{"compound": "C9H9NO2", "space_group": "P-1", "system": "+1.2% biaxial strain in the (001) plane", "method": "HSE06+D3", "computed direct band gap [eV]": 4.151, "E(ε) − E(0) [meV atom⁻¹]": -0.008, "average in-plane stress (tensile positive) [GPa]": 0.275}
{"compound": "fluorite-type SiO2", "method": "HSE06", "computed direct band gap [eV]": 3.618, "ΔE relative to Pa-3 [meV atom⁻¹]": 805.0, "observed": "SiO2 (P42/mnm): optical gap 8.75 eV (single crystal, 290 K, optical absorption threshold)"}
{"compound": "MgCd2Te3", "space_group": "Cc", "method": "MN12-SX", "computed direct band gap [eV]": 2.083}
{"compound": "Li2GeS3", "space_group": "Imm2", "method": "LDA", "computed direct band gap [eV]": 1.171}
{"compound": "PbSnCdSe3", "space_group": "P21/m", "method": "optB86b-vdW", "computed direct band gap [eV]": 0.858}
{"compound": "BaSn2Te3", "space_group": "P-3m1", "system": "+2.4% uniaxial strain along [0001]", "method": "HSE06", "computed direct band gap [eV]": 1.008, "E(ε) − E(0) [meV atom⁻¹]": 2.658, "axial stress under uniaxial loading (tensile positive) [GPa]": 1.020}
{"compound": "Si2H2Cl4", "space_group": "P21/c", "method": "B3PW91", "computed direct band gap [eV]": 6.216}
{"compound": "Sn2As2Te5", "space_group": "P-3m1", "system": "-1.5% biaxial strain in the (0001) plane, other dimensions held", "method": "HSE06", "remark": "doubtful", "computed direct band gap [eV]": 0.366}
{"compound": "Ga2AlB2N5", "space_group": "R3m", "system": "at 9 GPa", "method": "sX-LDA", "computed direct band gap [eV]": 4.482}
{"compound": "SrScF5", "space_group": "Immm", "method": "HSE06", "computed direct band gap [eV]": 8.962}
{"compound": "SnPb5Se3TeS2", "space_group": "Cm", "method": "HSE06", "computed direct band gap [eV]": 0.589}
{"compound": "NaBa2Sr2B3N6", "space_group": "Fmmm", "system": "on the lattice of NaSr2Pb2B3N6", "method": "HSE12", "computed direct band gap [eV]": 4.029, "hole effective mass m_h* harmonically averaged over directions [m_e]": 0.684}
{"compound": "GeS2", "space_group": "P3121", "method": "HSE06", "computed direct band gap [eV]": 3.157, "hole effective mass m_h* harmonically averaged over directions [m_e]": 1.207}
{"compound": "Al2Si2P3Br3", "system": "freestanding sheet", "method": "GW (G0W0@r2SCAN)", "computed direct band gap [eV]": 4.335}
{"compound": "InWN3", "space_group": "Pmc21", "system": "+3% biaxial strain in the (001) plane", "method": "r2SCANh", "computed direct band gap [eV]": 2.089, "50th-percentile optical transition energy [eV]": 4.621}
{"compound": "MnSe", "space_group": "P-3m1", "system": "+2% biaxial strain in the (0001) plane", "method": "TPSSh", "computed direct band gap [eV]": 2.386, "largest atomic spin magnetic moment [Bohr magnetons]": 4.343, "50th-percentile optical transition energy [eV]": 5.855, "observed": "MnSe (F-43m): band gap 3.4 eV (film)"}
{"compound": "NaSnCl3", "space_group": "P1", "system": "on the lattice of AgSnCl3", "method": "WC", "computed direct band gap [eV]": 3.189}
{"compound": "ilmenite-type ZnSnO3", "method": "HSE06", "computed direct band gap [eV]": 3.448, "observed": "optical gap 3.7 eV (at an unstated temperature, by optical absorption)"}
{"compound": "SbOCl", "space_group": "P4/nmm", "method": "PBEsol", "computed direct band gap [eV]": 2.549}
{"compound": "Sn2BiGaSe2S3", "space_group": "Cm", "method": "HSE06", "computed direct band gap [eV]": 1.242, "50th-percentile optical transition energy [eV]": 3.257}
{"compound": "Sn3Bi4", "space_group": "P-43m", "system": "at 2 GPa", "method": "HSE06", "computed direct band gap [eV]": 0.497}
{"compound": "NaZnI3", "space_group": "C2/m", "method": "r2SCAN+rVV10", "computed direct band gap [eV]": 3.130}
{"compound": "ordered Sn0.5Ge0.5S0.5Se1.5", "space_group": "P21/m", "system": "+3% biaxial strain in the (100) plane", "method": "HSE06+D3", "computed direct band gap [eV]": 1.279, "E(ε) − E(0) [meV atom⁻¹]": 19.29, "average in-plane stress (tensile positive) [GPa]": 4.040}
{"compound": "Hg2Be3S4Se", "space_group": "I-4m2", "method": "HSE03", "computed direct band gap [eV]": 2.185}